DFT results

Experimentally, RbF (Fm-3m) has a volume of 22.43 Å³/atom (diffraction). Calculations on rubidium fluoride [R3m, rhombohedral] with r2SCAN+rVV10 yield a mean atomic volume of 21.8 A^3/atom.